Calculated properties

Cs6CdCl8 in Fm-3m, no. 225
functional: r²SCAN+rVV10
formation energy relative to the convex hull: 64 meV atom⁻¹
cohesive energy (E_coh): 3.22 eV per atom
mass per unit volume: 3.18 g/cm³

SrPt2Zn2 in I4/mmm, no. 139
functional: r2SCAN
spectral width of the hyperbolic regime: 0.00 eV
average interband contribution to Im(ε) in the 800–2500 nm range: 33

yttrium orthoferrite in R-3c, no. 167
functional: r²SCAN+U
enthalpy of formation: -2.80 eV per atom

ZnMn4F10 in R-3m, no. 166
functional: r²SCAN+U
net magnetic moment μ: 0.00 μB per atom

stibnite (antimony(III) sulfide)
functional: r²SCAN+rVV10
rate of change of the band gap with pressure: -48.8 meV/GPa
calculated band-gap deformation potential dE_g/d ln V: 1.23 eV
hydrostatic bulk modulus: 25.1 GPa
experiment: pressure slope of the gap -70 meV/GPa, bulk modulus 26.9 GPa (pressure-volume equation of state)

C17H19ClN2O in P-1, no. 2
functional: r²SCAN+rVV10
mean Bader charge on carbon atoms: 0.09 e
mean Bader charge on hydrogen atoms: 0.06 e
mean Bader charge on oxygen atoms: -1.21 e
mean Bader charge on nitrogen atoms: -0.59 e
mean Bader charge on chlorine atoms: -0.25 e

ScZr2Pd9 in P4/mmm, no. 123
functional: r2SCAN
resistivity × MFP, worst axis: 37.7 ×10⁻¹⁶ Ω m²

CsAmTe2 in R-3m
functional: r²SCAN+rVV10
average interband contribution to Im(ε) in the 800–2500 nm range: 1.8

Rb2CrO3 in C2/c
functional: r²SCAN+U shifted to the HSE06 gap
photon energy hν at the 1 per micron onset of direct absorption: 3.51 eV
calculated energy difference ΔE (absorption onset minus band gap): 0.08 eV
photon energy hν at the 10 per micron onset of direct absorption: 4.59 eV
589 nm absorption coefficient due to k-conserving transitions: 0.00 per μm
photovoltaic efficiency limit of a 0.5 μm film from direct optical transitions: 0.8 %

C10H2N4O8Pb3 in C2/c, no. 15
functional: r²SCAN+rVV10 shifted to the HSE06 gap
RI at 589 nm (along b): 1.92
refractive index along a* (λ = 589 nm): 1.95
refractive index nc at 589 nm: 2.06

Rb2Zn3SiP4 in C222, no. 21
functional: r²SCAN shifted to the HSE06 gap
calculated energy difference ΔE (absorption onset minus band gap): 0.87 eV
photon energy hν at the 10 per micron onset of direct absorption: 3.04 eV
589 nm absorption coefficient due to k-conserving transitions: 0.64 per μm
photovoltaic efficiency limit of a 0.5 μm film from direct optical transitions: 13.2 %

CaY2Te4 in P2/m
functional: r²SCAN+rVV10
Pugh's ratio B/G: 1.50
longitudinal speed of sound: 3.71 km/s
transverse wave speed cT: 2.20 km/s
mean sound speed: 2.44 km/s
Debye temperature (ΘD): 224 K
glass limit of κ_lat: 0.43 W/m-K

Ag2BeSiSe4 in I-4
functional: r2SCAN
average Bader volume per Ag atom: 22.5 Å^3
average Bader volume per Be atom: 2.4 Å^3
average Bader volume per Si atom: 8.7 Å^3
average Bader volume per Se atom: 30.7 Å^3

La2Au4Zn3Sn in P-4m2
functional: r2SCAN
enthalpy of formation: -0.63 eV per atom

Sr2Cu4Ga3Sn in P-4m2, no. 115
functional: r2SCAN
plasma frequency ωp: 4.92 eV
rms Fermi velocity ⟨v_F²⟩^(1/2): 6.56 ×10⁵ m/s
ρλ: 14.3 ×10⁻¹⁶ Ω m²
ωp,min: 2.22 eV
largest principal value of ωp: 5.81 eV
resistivity–mean free path product along the best axis: 10.3 ×10⁻¹⁶ Ω m²

VMn6Ga3 in P2_1/m, no. 11
functional: r2SCAN
local magnetic moment on V: -2.01 μB